Calculated properties

## BCT-zinc oxide
r²SCAN results
calculated smallest direct gap: 1.142 eV
lab value: ZnO (wurtzite, P63mc): band gap 3.2 eV

## ordered W0.5Mo0.5S1.5Te0.5 in No. 156, (0001) biaxial strain, ε = +2%
PBE0@PBE results
remark: doubtful: the step to a band edge, which was taken from another method's bands, may not hold here
calculated smallest direct gap: 2.146 eV

## cubic diamond (carbon)
r²SCAN results
calculated smallest direct gap: 5.845 eV
lab value: smallest direct gap 7.12 eV (diamond, natural diamond, onset of direct absorption, optical absorption)

## cadmium sulfide in No. 186, at 1.5 GPa
HSE06@PBE results
calculated smallest direct gap: 2.010 eV
lab value: CdS (sphalerite, F-43m) at ambient pressure: band gap 2.42 eV (298 K)

## calcium hafnate in No. 221, in the SrHfO3 lattice
GW (G0W0@PBE) results
calculated smallest direct gap: 5.310 eV

## ordered In0.75Al0.25P in No. 160
GGA-PBE results
calculated smallest direct gap: 1.060 eV
lab value: In0.75Al0.25P (alloy, P63mc): band gap 2.05 eV (nanostructure, 300 K, cathodoluminescence)

## InGaN2 in R3m, at 1 GPa
HSE06@PBE results
calculated smallest direct gap: 1.216 eV
lab value: In0.5Ga0.5N (alloy, wurtzite, P63mc): band gap 1.75 eV (film, 295 K, optical absorption)

## MoO9W2 in No. 65
HSE06@PBE results
calculated smallest direct gap: 2.631 eV

## TaVO5 in Pmn21, +3% biaxial strain in the (100) plane
PBEsol0 results
calculated smallest direct gap: 4.140 eV

## vacancy-ordered double perovskite cesium tellurium bromide
HSE06 results
calculated smallest direct gap: 2.912 eV

## LaLi6P4Y in No. 10
AM05 results
calculated smallest direct gap: 0.729 eV

## GeN4Si2 in No. 11, (100) biaxial strain, ε = -1.2%
GFN1-xTB (tight binding) results
calculated smallest direct gap: 3.969 eV

## SSb6Se4Te4, nanosheet
r²SCAN results
calculated smallest direct gap: 1.094 eV

## AlGa3O6 in Cm
rSCAN results
calculated smallest direct gap: 3.560 eV
lab value: Al0.5Ga1.5O3 (alloy, monoclinic beta, C2/m): band gap 5.15 eV (film, XPS energy loss onset)

## ordered Ga0.5Al0.5N in No. 156
HSE06@PBE results
calculated smallest direct gap: 4.101 eV

## cesium lead chloride in No. 221, in the CsPbBr3 lattice
HSE06@PBE results
calculated smallest direct gap: 3.357 eV